Calculated properties

crystal; space group; system; method; result; expt.
La2O3; P6/mmm; started as P-62m; GW (G₀W₀@PBE); calculated band gap 2.57 eV; La2O3 (P-3m1): band gap 6.0 eV
BaB6; Pm-3m; -3.6% biaxial strain in the (110) plane; DFT-PBEsol; volume per atom 10.3 Å³/atom; unstrained BaB6 (Pm-3m): volume 11.11 Å³/atom (diffraction)